Calculated properties

| formula | symmetry | system | method | volume [Å³ per atom] | experimental value |
|---|---|---|---|---|---|
| silicon carbide | Pnnm | - | HSE | 10.7 | SiC (R3m): volume 10.33 Å³/atom (diffraction) |
| Co4PtNi3 | C2/m | -2.25% biaxial strain in the (100) plane | EAM (force field) | 11.0 | - |
| indium vanadium fluoride (InVF₆) | Fm3̄m | - | PET-OMat-S (machine-learned potential) | 16.8 | - |
| CS₁₄ | R3̄m | - | r²SCAN+D3(BJ) | 25.4 | volume 25.30 Å³/atom (diffraction) |
| MgPd₅Zn₂ intermetallic | I4/mmm | - | HSE | 14.8 | - |
| lithium manganese zirconium selenide (Li₂MnZrSe₄) | P2/m | NSP calculation | r²SCAN | 18.8 | - |
| TaW2N3 | R32 | - | r²SCAN | 10.4 | - |
| C₂F₃N | P2₁/c | P = 1.5 GPa | LDA | 11.3 | - |